Computed values

compound  space group  case  observed  method  result
InGaN2  R-3m  -  In0.5Ga0.5N (alloy, wurtzite, P63mc): band gap 1.75 eV (film, 295 K, optical absorption)  HSE03  calculated minimum direct energy gap 1.435 eV
CdHgSSe  P3m1, #156  under biaxial strain of -3% in the (0001) plane  -  r2SCAN  calculated band-gap energy 0.21 eV
HfN₃Ti₂  I4/mmm, #139  -  -  LAK  cell volume per atom 10.6 Å^3/atom
AlBNAs  R3m  -  -  LDA  cell volume per atom 12.0 Å^3/atom